When Ga5 P3 Sb2 (space group No. 119) is calculated with DFT-r2SCAN, the mean atomic volume is 23.4 Å3/atom.

When In3Al2As4Sb (space group R3m) is calculated with HSE03, the mean atomic volume is 27.5 Å3/atom.

Measurements on ScVO4 (I41/amd) find a volume of 11.79 Å³/atom (296 K, diffraction). We ran DFT-PBEsol on scheelite-type ScVO4 (space group I41/a) and found that its mean atomic volume is 10.3 Å3/atom.

We ran optB86b-vdW on Sb2Te2SeS (space group P-1) and found that its mean atomic volume is 29.4 Å3/atom.